Simulation summary

As measured, MgMn2O4 (I41/amd) has a volume of 10.88 Å³/atom (diffraction). We ran PET-OMat-S (machine-learned potential) on MgMn2O4 (R3m) (remark: not the ground state) and found that its volume is 11 Å³ per atom.